Simulation summary

La₂SnO₅ (Pnma) was studied in an estimate of Ce³⁺'s light (r2SCAN+U ΔSCF and a learned potential's force constants, scaled to measurement) (remark: in a strongly distorted host), where its estimated energy of Ce³⁺'s 5d-4f emission equals 1.68 eV.

NaGdO₂ (I4₁/amd) was studied in an estimate of Ce³⁺'s light (PBEsol ΔSCF and a learned potential's force constants, scaled to measurement), where its estimated energy of Ce³⁺'s 5d-4f emission equals 2.84 eV.

Within an estimate of Ce³⁺'s light (PBEsol ΔSCF and a learned potential's force constants, scaled to measurement), brownmillerite-type Ca₂Al₂O₅ is found to have an estimated energy of Ce³⁺'s 5d-4f emission of 2.74 eV.

Within an estimate of Ce³⁺'s light (r2SCAN+U ΔSCF and a learned potential's force constants, scaled to measurement), Na₃GdI₃Br₃ (R3) is found to have an estimated energy of Ce³⁺'s 5d-4f emission of 3.23 eV.

BaLa2ZnO5 (I4/mcm) was studied in an estimate of Ce³⁺'s light (r2SCAN+U ΔSCF and a learned potential's force constants, scaled to measurement), where its estimated energy of Ce³⁺'s 5d-4f emission equals 2.37 eV.

Gd₂O₂(CN₂) (P3̄m1) was studied in an estimate of Ce³⁺'s light (PBEsol ΔSCF and a learned potential's force constants, scaled to measurement), where its estimated energy of Ce³⁺'s 5d-4f emission equals 3.03 eV.

Within an estimate of Ce³⁺'s light (r2SCAN+U ΔSCF and a learned potential's force constants, scaled to measurement), YSeBr (Pmmn) is found to have an estimated energy of Ce³⁺'s 5d-4f emission of 2.72 eV.

SrLa₂Sc₂O₇ (I4/mmm) was studied in an estimate of Ce³⁺'s light (r2SCAN+U ΔSCF and a learned potential's force constants, scaled to measurement), where its estimated energy of Ce³⁺'s 5d-4f emission equals 2.86 eV.

Within an estimate of Ce³⁺'s light (r2SCAN+U ΔSCF and a learned potential's force constants, scaled to measurement), Gd3CdAlS7 (P63) is found to have an estimated energy of Ce³⁺'s 5d-4f emission of 2.67 eV.

K₃GdF₆ (P2₁/c) was studied in an estimate of Ce³⁺'s light (PBEsol ΔSCF and a learned potential's force constants, scaled to measurement), where its estimated energy of Ce³⁺'s 5d-4f emission equals 3.92 eV.

Within an estimate of Ce³⁺'s light (PBEsol ΔSCF and a learned potential's force constants, scaled to measurement), LiYSiO₄ (P2₁/c) is found to have an estimated energy of Ce³⁺'s 5d-4f emission of 3.44 eV.

Gd(OH)S (Pnma) was studied in an estimate of Ce³⁺'s light (r2SCAN+U ΔSCF and a learned potential's force constants, scaled to measurement), where its estimated energy of Ce³⁺'s 5d-4f emission equals 2.58 eV.

Within an estimate of Ce³⁺'s light (PBEsol ΔSCF and a learned potential's force constants, scaled to measurement), La₃Ga₅HfO₁₄ (P321) is found to have an estimated energy of Ce³⁺'s 5d-4f emission of 3.28 eV.

Gd₃NCl₆ (P1̄) was studied in an estimate of Ce³⁺'s light (PBEsol ΔSCF and a learned potential's force constants, scaled to measurement), where its estimated energy of Ce³⁺'s 5d-4f emission equals 2.97 eV.

Gd₂SiO₅ (P2₁/c) was studied in an estimate of Ce³⁺'s light (r2SCAN+U ΔSCF and a learned potential's force constants, scaled to measurement), where its estimated energy of Ce³⁺'s 5d-4f emission equals 3.16 eV.

orthorhombic LaYO₃ (Pnma) (site: Y) was studied in an estimate of Ce³⁺'s light (r2SCAN+U ΔSCF and a learned potential's force constants, scaled to measurement), where its estimated energy of Ce³⁺'s 5d-4f emission equals 2.19 eV.